Within PBE, HfSiO4 (Cmmm) (+2.4% biaxial strain in the (001) plane) is found to have a volume of 11 Å³ per atom. In experiments on unstrained HfSiO4 (I41/amd), the volume is 10.73 Å³/atom (diffraction).